strontium hydride chloride (SrHCl) (space group #129); r²SCAN+rVV10; mean atomic volume 19 Å³ per atom; vs measured: volume = 19.55 Å³/atom (diffraction)
Cs3MnAs2 (space group #72); the learned potential PET-OMATPES, at its own relaxed structure and not DFT's; volume V after geometry optimisation with a machine-learned force field 39.12 Å³ per atom; MLIP formation energy (MLIP-relaxed structures) -0.520 eV/atom; MLIP energy above competing phases (MLIP-relaxed structures) 24 meV atom⁻¹
Cu2CoO4 (space group #227); r²SCAN+U; mean atomic volume 10 Å³ per atom
Sc3Be4Ge4 (space group #164); r²SCAN; theoretical density 4.45 g/cm^3; energy above the convex hull of competing phases 55 meV atom⁻¹; atomization energy per atom 4.38 eV/atom; DOS at EF 0.34 per eV per atom
CsAg2In2Sn2 (space group #166); r²SCAN; theoretical density 6.48 g/cm^3; atomization energy per atom 2.62 eV/atom; DOS at EF 0.26 per eV per atom
Ca2CoO2Br2 (space group #64); r²SCAN+U+rVV10; mean atomic volume 18 Å³ per atom
CuVCl3 (space group R-3c); r²SCAN+U; theoretical density 3.65 g/cm^3
KTbTe4 (space group #125); r²SCAN; E_f -1.1 eV/atom
BaCrF4 (space group #140); a test of r²SCAN+U's magnetic order (no splitting calculated); average altermagnetic splitting ⟨ΔE⟩ from HSE06 0.000 eV
CuTeSeCl (space group #14); r²SCAN+rVV10; mean atomic volume 25 Å³ per atom
MgAl2Se4 (space group R-3m); GW (G0W0 from r²SCAN); theoretical VBM–CBM gap 2.9 eV
Li3NiF5 (space group P1); r²SCAN+U; theoretical density 3.41 g/cm^3
VMoPd6 (space group #194); r²SCAN; maximum on-site magnetic moment 1.88 μB; volume magnetization μ0M 0.01 T; unsigned degree of spin polarisation at EF 1 %; min(E_non-FM) − EFM -29.7 meV per magnetic atom
CsFeO2 (space group #71); r²SCAN+U; maximum on-site magnetic moment 3.61 μB; volume magnetization μ0M 0.00 T; min(E_non-FM) − EFM -206 meV per magnetic atom; vs measured: CsFeO2 (Pbca): ordered moment = 3.9 μB (for Fe, neutron powder diffraction)
SrCaAsCl (space group #166); r²SCAN+rVV10; mean atomic volume 28 Å³ per atom
Na2FeO3 (space group #1); r²SCAN+U; maximum on-site magnetic moment 3.81 μB; volume magnetization μ0M 0.23 T; min(E_non-FM) − EFM -14 meV per magnetic atom
vanadium monoxide (VO) (space group #194); HSE; maximum on-site magnetic moment 2.10 μB; volume magnetization μ0M 0.00 T; min(E_non-FM) − EFM -641 meV per magnetic atom
CuAuI2 (space group #12); r²SCAN+rVV10; mean atomic volume 30 Å³ per atom
CsLuO2 (space group #122); r²SCAN+rVV10; E_f -2.9 eV/atom
TbAuGa (space group P63/mmc); r²SCAN; bulk modulus B 97 GPa
Rb2V2OS2 (space group #139); r²SCAN; theoretical density 4.08 g/cm^3; atomization energy per atom 4.30 eV/atom
Ba2ThO4 (space group #139); HSE; theoretical VBM–CBM gap 4.4 eV
Sr2FeAlO5 (space group #46); r²SCAN+U; min(E_non-FM) − EFM -140.1 meV per magnetic atom
K2Ga2Ti3O10 (space group R3); r²SCAN; net magnetization 0.0 μB per atom